Calculated properties

GLLB-SC gives ordered PbHf0.5Ti0.5O3 in R3m, rhombohedral (+1.5% biaxial strain parallel to (11-20)) a calculated energy band gap of 4.23 eV.

PBE predicts that Ir2TlPb2 in P-3m1, trigonal has a calculated energy band gap of 0.00 eV.

LDA (VWN) predicts that hexagonal Laves phase HfFe2 (pressure: 5 GPa) has a calculated energy band gap of 0.00 eV.

HSEsol gives In2SiGeO7 in Cm (on the lattice of Y2SiGeO7) a calculated energy band gap of 3.36 eV.

B3LYP+D3(BJ) gives ordered Hf0.25Zr0.25Ti0.5O2 in Pmm2, orthorhombic a calculated energy band gap of 4.08 eV.

GLLB-SC gives β-CsCl (-2% biaxial strain parallel to (001)) a calculated energy band gap of 9.23 eV. Measurements on unstrained CsCl (CsCl type, Pm-3m) find a band gap of 8.3 eV (mostly low-temperature values).

HSE06@PBE predicts that LaTaN2F2 in Cmc21 (+3.38% shear strain between [001] and [010]) has a calculated energy band gap of 3.84 eV.

r2SCAN predicts that CuAlTe2 in Amm2, orthorhombic has a calculated energy band gap of 0.00 eV. In the lab, CuAlTe2 (I-42d) shows a band gap of 2.06 eV.

PBE0@PBE gives cubic BaZrO3 in Pm-3m, cubic (uniaxial strain ε = -1.2% along [001]) a calculated energy band gap of 5.71 eV. Experiment gives unstrained BaZrO3 (cubic perovskite, Pm-3m) a band gap of 5.33 eV.

RPBE predicts that CuAu-ordered GaP0.5As0.5 has a calculated energy band gap of 0.93 eV. In experiments on GaP0.5As0.5 (alloy, F-43m), the band gap is 2.0 eV (300 K).

PBE gives Ir3NiSi4 in R3, rhombohedral a calculated energy band gap of 0.00 eV.

LAK predicts that BaNi2PbSi in I4mm, tetragonal (at the lattice parameters of BaNi2GeSi) has a calculated energy band gap of 0.00 eV.

PBE0@PBE gives W2MoS6 in P3m1, trigonal a calculated energy band gap of 2.14 eV.

revPBE+SOC predicts that simple cubic As has a calculated energy band gap of 0.00 eV. When As (Cmce) is measured, the band gap is 0.29 eV (quoted from a scanning tunnelling study).

r2SCAN gives Li2TaAsO6 in R3 (on the lattice of Li2TaNbO6) a calculated energy band gap of 2.93 eV.

PBEsol gives cubic SrZrO3 a calculated energy band gap of 3.30 eV.

PBEsol gives Ba2ZrGeO6 in Fm-3m, cubic a calculated energy band gap of 3.90 eV.

HSE06@PBE predicts that ordered Cd0.5Zn0.5SnO3 in R3, rhombohedral (strained +1.12% in shear between [1-100] and [0001]) has a calculated energy band gap of 2.98 eV.

PBE+D3(BJ) predicts that CsPbI3 in Pm-3m, cubic (pressure: 2 GPa) has a calculated energy band gap of 0.91 eV.

PBEsol predicts that ordered InP0.75As0.25 in R3m, rhombohedral (strained +3.38% in shear between [1-100] and [0001]) has a calculated energy band gap of 0.16 eV.

PBE predicts that Ge3C in P3m1, trigonal (strained +1.5% in shear between [1-100] and [0001]) has a calculated energy band gap of 0.00 eV.

PBE predicts that CeB3C3 in R3m (+3% biaxial strain in the (0001) plane) has a calculated energy band gap of 0.00 eV.

HSE06 predicts that Mg3MnO4 in C2/m, monoclinic has a calculated energy band gap of 3.92 eV.

HSE06@PBE gives ordered MgSe0.25Te0.75 in P3m1, trigonal (-1.5% (0001) biaxial strain, out-of-plane dimension fixed) a calculated energy band gap of 2.92 eV.